Computed values

BNbO$_4$ (space group I$\bar{4}$) by LDA+U → shear modulus (Hill average) 35.44 GPa, Young's modulus (Hill average) 98.12 GPa, elastic constant C11 195.1 GPa, elastic constant C12 103.2 GPa, elastic constant C13 125.8 GPa
Mg5CdZn2O8 (space group P4/mmm) by MACE-MPA-0 (machine-learned potential) → shear modulus (Hill average) 78.80 GPa, Young's modulus (Hill average) 200.5 GPa, elastic constant C11 270.0 GPa, elastic constant C12 72.79 GPa, elastic constant C13 103.5 GPa, elastic constant C33 219.9 GPa
thortveitite-type Y$_2$Si$_2$O$_7$ by PET-OMAD-S (machine-learned potential) → shear modulus (Hill average) 59.33 GPa, Young's modulus (Hill average) 156.0 GPa, Poisson's ratio (Hill average) 0.315, longitudinal speed of sound in a polycrystal 7.381 km/s, transverse speed of sound in a polycrystal 3.836 km/s, elastic Debye temperature 544.2 K; vs experiment: shear modulus = 65 GPa, Young's modulus = 188 GPa (beta (type C), ceramic, 300 K, nanoindentation), Poisson's ratio = 0.32
MgV2S4 (space group C2/m) by SevenNet-l3i5 (machine-learned potential) → shear modulus (Hill average) 37.53 GPa, Young's modulus (Hill average) 96.05 GPa, Poisson's ratio (Hill average) 0.280, longitudinal speed of sound in a polycrystal 5.842 km/s, transverse speed of sound in a polycrystal 3.232 km/s, elastic Debye temperature 418.6 K
La3CuN3 (space group P4/mmm) by PET-OMat-S (machine-learned potential) → shear modulus (Hill average) 55.02 GPa, Young's modulus (Hill average) 141.4 GPa, elastic constant C11 179.9 GPa, elastic constant C12 77.36 GPa, elastic constant C13 64.15 GPa, elastic constant C33 219.2 GPa
Pb$_3$Sn$_3$S$_2$Se$_4$ (space group P$\bar{3}$m1) by PET-OMAD-S (machine-learned potential) → shear modulus (Hill average) 23.23 GPa, Young's modulus (Hill average) 60.73 GPa, elastic constant C11 83.67 GPa, elastic constant C12 29.17 GPa, elastic constant C13 45.01 GPa, elastic constant C33 66.25 GPa
SrPdAl$_3$ (space group I4mm) by PET-OMat-S (machine-learned potential) → shear modulus (Hill average) 30.50 GPa, Young's modulus (Hill average) 79.47 GPa, elastic constant C11 101.6 GPa, elastic constant C12 39.16 GPa, elastic constant C13 55.22 GPa, elastic constant C33 105.1 GPa
MgZnCd5O7 (space group Cm) by GGA-PBEsol → shear modulus (Hill average) 21.72 GPa, Young's modulus (Hill average) 61.16 GPa, highest zone-centre vibration of the computed cell 536.3 cm⁻¹, energy of mixing from MgZn6O7 and MgCd6O7 in the Imm2 structure 4.179 meV/atom, Poisson's ratio (Hill average) 0.408, longitudinal speed of sound in a polycrystal 4.768 km/s
CsHgBrCl$_2$ (space group P2$_1$/m) by GGA-PBEsol → shear modulus (Hill average) 2.72 GPa, Young's modulus (Hill average) 7.40 GPa, highest zone-centre vibration of the computed cell 262.9 cm⁻¹, Poisson's ratio (Hill average) 0.358, longitudinal speed of sound in a polycrystal 1.758 km/s, transverse speed of sound in a polycrystal 0.826 km/s
K2NaLiZn2O4 (space group Cm) by GGA-PBEsol → shear modulus (Hill average) 24.39 GPa, Young's modulus (Hill average) 59.97 GPa, Poisson's ratio (Hill average) 0.229, longitudinal speed of sound in a polycrystal 4.446 km/s, transverse speed of sound in a polycrystal 2.635 km/s
Sc2ZnAl3 (space group R-3m) by MACE-MPA-0 (machine-learned potential) → shear modulus (Hill average) 66.16 GPa, Young's modulus (Hill average) 160.2 GPa, elastic constant C11 184.0 GPa, elastic constant C12 48.91 GPa, elastic constant C13 47.01 GPa, elastic constant C33 177.8 GPa
Gd$_3$GaO (space group P$\bar{4}$m2) by GGA-PBEsol → shear modulus (Hill average) 51.40 GPa, Young's modulus (Hill average) 128.8 GPa, elastic constant C11 174.2 GPa, elastic constant C12 41.89 GPa, elastic constant C13 44.10 GPa, elastic constant C33 172.6 GPa
TaCoCuAl (space group F$\bar{4}$3m) by r2SCAN meta-GGA → shear modulus (Hill average) 64.52 GPa, Young's modulus (Hill average) 175.0 GPa, elastic constant C11 245.9 GPa, elastic constant C12 181.8 GPa, elastic constant C44 102.7 GPa, Poisson's ratio (Hill average) 0.356
InGaAlSb$_3$ (space group Cc) by GGA-PBEsol → shear modulus (Hill average) 26.61 GPa, Young's modulus (Hill average) 67.67 GPa, Poisson's ratio (Hill average) 0.271, Vickers hardness (empirical estimate) 4.019 GPa, longitudinal speed of sound in a polycrystal 4.033 km/s
CuBS$_2$ (space group P2$_1$) by PET-OMAD-S (machine-learned potential) → shear modulus (Hill average) 40.13 GPa, Young's modulus (Hill average) 101.2 GPa, Poisson's ratio (Hill average) 0.260, longitudinal speed of sound in a polycrystal 5.706 km/s, transverse speed of sound in a polycrystal 3.248 km/s, elastic Debye temperature 434.8 K
NaLiTe (space group P4/nmm) by GGA-PBEsol → shear modulus (Hill average) 14.87 GPa, Young's modulus (Hill average) 37.23 GPa, elastic constant C11 52.34 GPa, elastic constant C12 6.85 GPa, elastic constant C13 16.24 GPa
Ti$_3$N$_4$ (space group C2/m) by PET-OMAD-S (machine-learned potential) → shear modulus (Hill average) 139.4 GPa, Young's modulus (Hill average) 342.9 GPa, Poisson's ratio (Hill average) 0.230, longitudinal speed of sound in a polycrystal 9.344 km/s, transverse speed of sound in a polycrystal 5.532 km/s, elastic Debye temperature 835.8 K
ZrNiSi$_2$ (space group P4mm) by PET-OMat-S (machine-learned potential) → shear modulus (Hill average) 57.96 GPa, Young's modulus (Hill average) 148.9 GPa, highest zone-centre vibration of the computed cell 338.4 cm⁻¹, Poisson's ratio (Hill average) 0.285, longitudinal speed of sound in a polycrystal 5.849 km/s, transverse speed of sound in a polycrystal 3.209 km/s
Sc4SiO8 (space group C2/m) by SevenNet-l3i5 (machine-learned potential) → shear modulus (Hill average) 48.65 GPa, Young's modulus (Hill average) 129.8 GPa, Poisson's ratio (Hill average) 0.334, longitudinal speed of sound in a polycrystal 7.282 km/s, transverse speed of sound in a polycrystal 3.638 km/s, elastic Debye temperature 535.7 K
ZrFe$_2$Ga (space group Fm$\bar{3}$m) by MACE-MPA-0 (machine-learned potential) → shear modulus (Hill average) 67.37 GPa, Young's modulus (Hill average) 173.2 GPa, elastic constant C11 191.2 GPa, elastic constant C12 106.7 GPa, elastic constant C44 92.07 GPa, Poisson's ratio (Hill average) 0.286
Sr$_2$ZrAlO$_6$ (space group Fm$\bar{3}$m) by MACE-MPA-0 (machine-learned potential) → shear modulus (Hill average) 68.72 GPa, Young's modulus (Hill average) 178.0 GPa, elastic constant C11 259.0 GPa, elastic constant C12 87.66 GPa, elastic constant C44 59.28 GPa, Poisson's ratio (Hill average) 0.295
LiBSiS$_4$ (space group I$\bar{4}$) by SevenNet-l3i5 (machine-learned potential) → shear modulus (Hill average) 24.84 GPa, Young's modulus (Hill average) 62.38 GPa, elastic constant C11 70.44 GPa, elastic constant C12 17.07 GPa, elastic constant C13 36.18 GPa, elastic constant C33 66.62 GPa
ZnInAlSeS$_3$ (space group P1) by GGA-PBEsol → shear modulus (Hill average) 22.92 GPa, Young's modulus (Hill average) 57.91 GPa, highest zone-centre vibration of the computed cell 436.0 cm⁻¹, energy of mixing from ZnInAlS4 and ZnInAlSe4 in the I-4 structure 2.547 meV/atom, Poisson's ratio (Hill average) 0.264, longitudinal speed of sound in a polycrystal 4.243 km/s
ZrTiNb$_2$N$_4$ (space group Pmmm) by SevenNet-l3i5 (machine-learned potential) → shear modulus (Hill average) 93.35 GPa, Young's modulus (Hill average) 251.7 GPa, Poisson's ratio (Hill average) 0.348, longitudinal speed of sound in a polycrystal 7.441 km/s, transverse speed of sound in a polycrystal 3.592 km/s, elastic Debye temperature 541.7 K